Calculated properties

fcc Fe(001) surface, thickness t = 3.5 Å
functional: PW91
remark: not the ground state
theoretical band gap: 0.00 eV
experiment: bulk Fe (gamma, Fm-3m): band gap = 0 eV (metallic, no gap)

Zr2Rh2BiSb (space group R3m)
functional: HSE06@PBE
theoretical smallest direct gap: 1.930 eV

SnGe (space group P3m1), P substituting for Ge (site 1 of 3), 1 in 12
functional: LDA+SOC
density of states within about 0.4 eV of the Fermi level: 0.201 states/eV per atom

monoclinic AlGaO3
functional: MACE-MPA-0 (machine-learned potential)
volume: 10.4 Å³/atom

OsRu3P8 (space group C2/m)
functional: PET-OMat-S (machine-learned potential)
shear modulus (Hill average): 133.8 GPa
Young's modulus (Hill average): 326.1 GPa
highest zone-centre vibration of the computed cell: 528.2 cm⁻¹
energy of mixing from RuP2 and OsP2 in the Pnnm structure: -1.052 meV/atom
Poisson's ratio (Hill average): 0.218
longitudinal speed of sound in a polycrystal: 7.317 km/s

Cd6Te5Se(10-10) surface (space group P31m), thickness t = 6.9 Å
functional: DFT (PBE)
mean distance to the nearest neighbour: 2.772 Å
distance between the film's outermost nuclei: 4.987 Å
shortest distance between two atoms: 2.697 Å

wurtzite AlP (space group P63mc), (11-20) surface, 13.5 Å film
functional: DFT (PBEsol)
surface energy: 0.91 J/m2

ordered Zr0.5Ti0.5Si2 (space group P2_1/m)
functional: DFT (PBEsol)
remark: doubtful: it includes the strain energy of another functional's geometry
energy of formation: -0.70 eV/atom

Ga2AlP2Sb (space group Imm2), Ge substituting for Ga (next to 2 P and 2 Sb), under -2.25% of biaxial strain in the (001) plane ({001} on the underlying tetragonal axes), 1 in 10
functional: DFT-LDA
remark: doubtful: it includes the strain energy of another functional's geometry
substitution energy: 1.36 eV

layered LiCoO2, neutral Li vacancy, supercell of 28 atoms
functional: r²SCANh
theoretical widest gap near the Fermi level: 2.499 eV
theoretical gap between filled and empty levels: 0.000 eV
net spin moment of the cell: 1 μB
largest spin moment on one atom: 0.114 μB

ordered In0.5Al0.5As0.5Sb0.5 (space group P3m1), neutral Sb-on-In antisite defect, pure-element reservoirs, 36-atom supercell
functional: DFT (PBE)
remark: doubtful: it includes the strain energy of another functional's geometry
defect formation energy: 1.56 eV

CaMgGe (space group F-43m), (110) surface, 14.4 Å film
functional: r2SCAN meta-GGA
surface energy: 0.79 J/m2

InGa4Sb5 (space group Cm)
functional: DFT (PBEsol)
lattice constant a: 7.584 Å
lattice constant b: 4.385 Å
lattice constant c: 18.11 Å

ordered W0.5Mo0.5O3 (space group Pm)
functional: rVV10
bulk modulus: 65 GPa

wurtzite GaP
functional: DFT-LDA
theoretical band gap: 1.30 eV
experiment: GaP (P63mc): band gap = 2.19 eV (nanostructure, film, 10 K, photoluminescence excitation)

Hf4CoIr3Sb4 (space group P-43m), Te substitutional on Sb, 1 of 8 replaced
functional: rev-vdW-DF2
remark: doubtful: it includes the strain energy of another functional's geometry
substitution energy: 1.31 eV